Simulation summary

Formula	Symmetry	Case	Functional	Atomic volume [Å³/atom]	measured
BaDyLaMgS<sub>5</sub>	Cmc2<sub>1</sub>	-	DFT (PBE)	24.7	-
Cu<sub>4</sub>KTe<sub>4</sub>	R-3m	-	r2SCAN meta-GGA	28.2	-
AlAuY	P-62m	without spin polarization	r2SCAN meta-GGA	20.8	-
Sc2CoSi2	C2/m	-	r2SCAN meta-GGA	16.1	-
PbNi(SeO3)2	Cmc21	-	r2SCAN+U	14.5	volume = 14.40 Å³/atom (293 K, diffraction)
sodium azanide	I-4	-	r2SCAN meta-GGA	12.2	NaNH2 (Fddd): volume = 11.79 Å³/atom (diffraction)
BaPS<sub>3</sub>	P2<sub>1</sub>/c	-	r2SCAN meta-GGA	26.4	volume = 25.44 Å³/atom (diffraction)
BrCGd<sub>2</sub>	P6<sub>3</sub>/mmc	-	r2SCAN+rVV10	21.2	-
sodium yttrium tetrafluoride	Pmn2<sub>1</sub>	-	DFT (PBE)	13.2	-
MnRb<sub>2</sub>Se<sub>4</sub>	I-42d	-	r2SCAN meta-GGA	33.9	-
potassium vanadium trifluoride	R-3m	-	r2SCAN+U	14.6	KVF3 (Pm-3m): volume = 14.10 Å³/atom (diffraction)
TlCu4Br5	P3m1	-	r2SCAN+rVV10	24.4	-